Calculated properties

When zinc monosulfide (space group P3m1, no. 156) is calculated with r2SCAN, the hole Frohlich coupling is 1.12, the hole polaron binding is 48 meV and the hole polaron mass is 1.3 m_e.
We ran HSE06 on Ga replacing Zr adjacent to Ca replacing Zr in baddeleyite (zirconium(IV) oxide) (remark: some electrons of Ga_Zr(-3) may be the host's own; a level of Ca_Zr–Ga_Zr may be missing) and found that its binding energy (positive if they attract) (Fermi level at the conduction band's bottom) is -0.14 eV.
When interstitial N in gamma-trigermanium tetranitride is calculated with r²SCAN with HSE06 band edges (remark: further charges may be stable), the zero phonon line (hole capture at charge 0) is 1.75 eV, the relaxation energy (hole capture at charge 0) is 0.78 eV, the mean phonon energy (hole capture at charge 0) is 83 meV, the classical barrier to nonradiative capture (hole capture at charge 0) is 0.30 eV, the emission peak if radiative (hole capture at charge 0) is 0.97 eV and the emission width at 300 K (hole capture at charge 0) is 0.62 eV.
When a neutral Sb vacancy in NbFeSb (space group F-43m) (Sb-rich) is calculated with r2SCAN (remark: ends as Nb on Sb's site beside a vacancy of Nb), the change of net moment is 1 μB.
When CoPt2Te6 (space group C2/m, no. 12) is calculated with r²SCAN+rVV10, the field gradient Vzz (Pt) is 7.93 ×10²¹ V/m² and the field gradient's asymmetry (Pt) is 0.42.
We ran r²SCAN+rVV10 on Fr3Hg2Cl2F5 (space group I4/mmm) and found that its field gradient Vzz (Hg) is -15.4 ×10²¹ V/m², its field gradient's asymmetry (Hg) is 0.00, its quadrupole coupling size (Hg) is 144 MHz and its highest NQR line (Hg) is 72.1 MHz.
We ran HSE06 with spin–orbit coupling on free holes in zinc molybdenum oxide (space group C2/c, no. 15) and found that its Seebeck coefficient at 300 K (doping 1e+18 per cm³) is 649 μV/K, its Seebeck coefficient at 300 K (doping 1e+19 per cm³) is 451 μV/K, its Seebeck coefficient at 300 K (doping 1e+20 per cm³) is 259 μV/K and its Seebeck coefficient at 300 K (doping 1e+21 per cm³) is 113 μV/K.
We ran G0W0 from HSE06 on RbCuZrSe3 (space group Cmcm, no. 63) (using the r2SCAN-rVV10 relaxed structure) and found that its calculated band gap is 1.3 eV. Measurements on RbCuZrSe3 (Cmcm) find a band gap of 0.95 eV (diffuse reflectance).
We ran r2SCAN on Nb2Au (space group I4/mmm, no. 139) and found that its quadrupole coupling size (Au) is 286 MHz and its highest NQR line (Au) is 143 MHz.
We ran r²SCAN+rVV10 on Ir-193 Mossbauer data on RbNaIrCl6 (space group P312, no. 149) and found that its quadrupole splitting (Ir) is 5.67 mm/s, its field gradient Vzz (Ir) is 36.8 ×10²¹ V/m² and its field gradient's asymmetry (Ir) is 0.03.
When the (111) surface of BiInO4 (space group P2/c) (ending in O over O) is calculated with r2SCAN, the outer atoms move out from slab middle (O) is 1.29 Å.
We ran r²SCAN with HSE06 band edges on H vacancy in SrNH (space group Pnma) and found that its unpaired electrons (charge +3) is 2 and its unpaired electrons (charge +2) is 1.
When Mn replacing Be in Be2Si2As3P (space group C2, no. 5) (under the most favorable growth conditions for the defect) is calculated with r²SCAN with HSE06 band edges (remark: further charges may be stable), the formation energy with Fermi level at valence band top (charge +2) is 1.21 eV, the formation energy with Fermi level at valence band top (charge +1) is 0.68 eV and the formation energy with Fermi level at valence band top (charge 0) is 0.66 eV.
When ZnTaO3 (space group P-1, no. 2) is calculated with r²SCAN with spin–orbit coupling, the undoped conductivity over relaxation time (900 K) is 2.6e-05 ×10¹⁸ per Ω m s.
We ran r²SCAN+U on tavorite iron(III) sulfate fluoride (space group C2/c, no. 15) (at a temperature of 300 K) and found that its four phonon percent of heat carrying phonons scattering is 8 and its tunnelling percent of conductivity is 7.
We ran r²SCAN with HSE06 band edges on the interface between ErBi and β-Ga2O3(-201) (remark: this method failed its lab check; 4f levels left out) and found that its electron barrier is -0.03 eV and its hole barrier is 4.21 eV.